{"compound": "Sc2MnNi3", "space_group": "Cmmm", "system": "uniaxial [001] strain of +0.8%", "method": "r2SCAN", "density of electronic states g(E) within roughly 0.2 eV on either side of the Fermi level [states/eV per atom]": 0.684, "electron spin polarization in an energy window around E_F [%]": -25.66, "largest single-site spin moment (m_max) [Bohr magnetons]": 3.766}
{"compound": "rock-salt PuAs", "method": "LDA (VWN)", "computed band gap [eV]": 0.00}
{"compound": "CaTi2O4", "space_group": "Cmcm", "method": "r2SCAN", "length of lattice vector a [angstrom]": 3.081, "lattice constant b [angstrom]": 9.725, "c-axis length [angstrom]": 10.05, "crystal density [g cm⁻³]": 4.406, "mean nearest-neighbour (NN) spacing [angstrom]": 2.048, "shortest O–X distance (X in the first shell) [angstrom]": 1.966, "expt.": "a = 9.718, b = 9.96, c = 3.14 Å (orthorhombic CaTi2O4 type (Bbmm), Bbmm setting, single crystal X-ray diffraction, on the paper's own axes)"}
{"compound": "RhPtAl2", "space_group": "P4/mmm", "method": "vdW-DF2", "ΔH_f [eV/atom]": -0.95}